rock-salt calcium selenide; MS2 (remark: without LO-TO splitting); highest zone-center phonon 181 cm⁻¹; vs lab value: highest zone-centre phonon = 168 cm⁻¹ (single crystal, infrared reflection)
rock-salt lithium chloride; PBE0; volume 16.7 Å³ per atom; vs lab value: volume = 17.00 Å³/atom (diffraction)